Computed values

At the MS2 level, trigonal In3AlSb4 (space group P3m1, #156) (remark: doubtful: it includes the strain energy of another functional's geometry) shows an enthalpy of formation of -0.11 eV atom⁻¹.
As measured, GaAlO3 (alloy, R-3c) has a band gap of 6.45 eV (film, XPS energy-loss onset). At the HSE06@PBE level, GaAlO3 (space group Cm) (+0.75% biaxial strain in the (001) plane) shows a calculated band-gap energy of 4.98 eV.
Experiment gives CdF2 (cubic fluorite, Fm-3m) a band gap of 8.0 eV. According to HSE06@PBE, CdF2 (space group P42/mnm) has a calculated band-gap energy of 4.82 eV.
At the WC level, monoclinic Cu2TaCo3 (space group Cm, #8) shows a N(E) within ~0.4 eV of E_F of 0.972 states/eV per atom, a spin polarization ratio near the Fermi energy of -33.18 % and a highest spin magnetic moment among all atomic sites of 1.159 μB.